Computed values

PBE gives Zn2SSe in R3m (at 3 GPa) a volume of 20.9 Å³/atom.
EAM (force field) gives Mo2CuNiAl8 in P4/mmm (biaxially strained by -3.6% in the (100) plane, cell otherwise fixed) an energy relative to the unstrained cell of 27.13 meV/atom and a mean in-plane stress, positive in tension of -6.242 GPa.
PBE predicts that ScLuBiAlO6 in R3 (on the lattice of ScGaBiAlO6) has a lowest optical phonon at the zone centre (negative if imaginary) of 109.0 cm⁻¹.
PBEsol gives a sheet of BiInSb2Te6 a formation energy of -0.14 eV/atom.
LDA+SOC predicts that CsCl-type nickel monoaluminide (in the IrAl lattice) has a density of states within about 0.2 eV of the Fermi level of 0.460 states/eV per atom, a mean Fermi velocity of 6.681 10⁵ m/s and a largest spin moment on one atom of 0.000 μB.
r2SCAN gives ordered Hf0.5Ti0.5O2 in P-4m2 (at 6 gigapascals) a volume of 10.1 Å³/atom.
PBE gives Sr3SiSe in P3m1 a lattice constant a of 4.969 Å, a lattice constant c of 8.269 Å, a density of 3.474 g/cm³ and a mean distance to the nearest neighbour of 3.119 Å.
PBE gives titanium orthosilicate in Pmc21 a volume of 19.5 Å³/atom.
LDA gives VMoS3Se in P3m1 a volume of 17.2 Å³/atom.
PBE+D3(BJ) predicts that Al2PAs in R3m (+1.5% biaxial strain in the (0001) plane) has a theoretical band gap of 1.41 eV.
rVV10 gives TaPtSe4 in P2/m a formation energy of -0.43 eV/atom.
In the lab, PbFCl (P4/nmm) shows a band gap of 5.2 eV (single crystal, reflection spectroscopy). AM05 gives matlockite (PbFCl) in P4/nmm a theoretical smallest direct gap of 3.441 eV.
PBE predicts that monoclinic Cr3Se4 (uniaxial strain ε = -0.8% along [010]) has a theoretical band gap of 0.00 eV.
GLLB-SC predicts that normal spinel magnesium gallate (+3% (001) biaxial strain) has a theoretical smallest direct gap of 6.031 eV.
rev-vdW-DF2 gives CaZnBr4 in P2/m a mean electron effective mass of 0.36 m_e.
MACE-MPA-0 (machine-learned potential) predicts that SrGeTi2O6 in P4mm (remark: doubtful: it relaxed to a cell whose proportions differ from the given one's by over 8%) has a shear modulus (Hill average) of 38.70 GPa, a Young's modulus (Hill average) of 97.75 GPa, an elastic constant C11 of 205.4 GPa, an elastic constant C12 of 30.65 GPa, an elastic constant C13 of 38.58 GPa and an elastic constant C33 of 68.24 GPa.
PBE gives Ruddlesden-Popper Sr3Fe2O6 (+2.4% (110) biaxial strain) a volume of 14.5 Å³/atom.
PBE gives AuCuBr2 in P3m1 (remark: doubtful: the gap is so narrow that the bands may be crossed or inverted) a theoretical band gap of 0.02 eV.
PBE gives YInGa2O6 in R3 a density of 6.069 g/cm³, a mean distance to the nearest neighbour of 2.061 Å, a lattice constant a of 5.406 Å, a lattice constant c of 14.24 Å and a mean distance from the Y site to its 6 nearest neighbours of 2.285 Å.
WC predicts that ordered In0.2Ga0.8P in Imm2 (uniaxial strain ε = +1.5% along [100]) has a hole mass (harmonic mean over directions) of 0.173 m_e.
PET-MAD-S 1.6 (machine-learned potential) gives Mg2Cd2SeTe3 in R3m an elastic constant C44 of 11.38 GPa, a Poisson's ratio (Hill average) of 0.347, a longitudinal speed of sound in a polycrystal of 3.464 km/s, a transverse speed of sound in a polycrystal of 1.677 km/s and an elastic Debye temperature of 175.5 K.
MACE-MPA-0 (machine-learned potential) gives LaTiO2Se in P4/mmm a bulk modulus of 136 GPa.
rVV10 predicts that GeBi2Se2Te2 in R3m (remark: without LO-TO splitting) has a highest zone-center phonon frequency of 175 cm-1.
In the lab, PdO (P42/mmc) shows a band gap of 1.0 eV. r2SCAN predicts that palladium oxide in P63mc has a theoretical band gap of 0.00 eV.